First-principles data

LC-ωPBE predicts that CsBiGeS4 (P21/c) (structure relaxed with r2SCAN+rVV10) has a calculated electronic band gap of 7.00 eV. Experiment gives CsBiGeS4 (monoclinic) a band gap of 2.28 eV. HISS predicts that tetragonal AgInSe2 (structure relaxed with r2SCAN+rVV10) has a calculated electronic band gap of 1.31 eV. In experiments on it, the band gap is 1.24 eV (chalcopyrite). r2SCANh predicts that eulytine-type Bi4Ge3O12 has a calculated electronic band gap of 4.96 eV. When it is measured, the band gap is 4.1 eV (eulytite, 298 K, approximate). revTPSS predicts that RbCuZrSe3 (Cmcm) has a calculated electronic band gap of 0.26 eV. As measured, it has a band gap of 0.95 eV (diffuse reflectance). optB86b-vdW predicts that uvarovite (Ca3Cr2Si3O12) has a calculated electronic band gap of 2.27 eV. r2SCAN meta-GGA gives CaPtO3 (Cmcm) a calculated electronic band gap of 1.67 eV. QSGW with the vertex gives molybdite (MoO3) (structure relaxed with r2SCAN+rVV10) a calculated electronic band gap of 4.37 eV. In experiments on it, the band gap is 3.0 eV (orthorhombic layered). r2SCANh gives rutile-type RuO2 a calculated electronic band gap of 0.31 eV. Experimentally, RuO2 (P42/mnm) has a band gap of 0 eV (rutile, metallic, no gap). G₀W₀@r2SCAN, plus r2SCAN's shift by spin-orbit coupling gives Li2In2SiSe6 (Cc) (structure relaxed with r2SCAN+rVV10) a calculated electronic band gap of 2.97 eV. Experiment gives it a band gap of 2.54 eV (powder). BLYP predicts that Tl2S (R3) has a calculated electronic band gap of 1.42 eV. As measured, it has a band gap of 1.12 eV (anti-CdI2-type superstructure, optical absorption). DFT (PBEsol) predicts that KLuW2O8 (C2/c) has a calculated electronic band gap of 3.47 eV. DD-r2SCANH predicts that BiTeI (P3m1) (on the r2SCAN+rVV10 structure) (remark: without spin–orbit coupling, which may invert its bands) has a calculated electronic band gap of 1.84 eV. In experiments on it, the band gap is 0.36 eV (trigonal polar layered, optical spectroscopy). GLLB-SC predicts that natrotantite (Na2Ta4O11) (with r2SCAN cell and atomic positions) has a calculated electronic band gap of 5.95 eV. Experiment gives it a band gap of 4.3 eV (powder). rev-vdW-DF2 predicts that BSb (F-43m) has a calculated electronic band gap of 0.76 eV. HSE06 hybrid DFT gives GdCd4O(BO3)3 (Cm) (on the r2SCAN structure) a calculated electronic band gap of 3.70 eV. CAM-B3LYP predicts that ThO2 (Fm-3m) (on the r2SCAN structure) has a calculated electronic band gap of 9.37 eV. Experiment gives ThO2 (Fm-3m) a band gap of 6.0 eV (fluorite). PBE0 gives spinel ZnCr2S4 (Fd-3m) a calculated electronic band gap of 2.37 eV. TASK gives CrVO4-type InVO4 (with r2SCAN cell and atomic positions) a calculated electronic band gap of 4.07 eV. revPBE+D3 predicts that Fe2Mo3O8 (P63mc) (remark: D3 may have made this false) has a calculated electronic band gap of 0.00 eV. In the lab, Fe2Mo3O8 (P63mc) shows a band gap of 1.08 eV (300 K, ellipsometry). CAM-B3LYP predicts that Cs3Sb2I9 (P-3m1) (on the r2SCAN+rVV10 structure) has a calculated electronic band gap of 4.05 eV. In experiments on it, the band gap is 2.05 eV (layered perovskite). r2SCANh gives CsSmGeSe4 (P212121) (structure relaxed with r2SCAN+rVV10) (remark: 4f levels left out) a calculated electronic band gap of 2.62 eV. When CsSmGeSe4 (P212121) is measured, the band gap is 2.2 eV. HSE06 hybrid DFT gives rutile CrO2 a calculated electronic band gap of 0.00 eV. BLYP gives Nd3Ga3Ge2O10S3 (P-62c) (remark: 4f levels left out) a calculated electronic band gap of 2.88 eV. B3LYP gives rock-salt BaTe (Fm-3m) (structure relaxed with r2SCAN+rVV10) a calculated electronic band gap of 2.81 eV.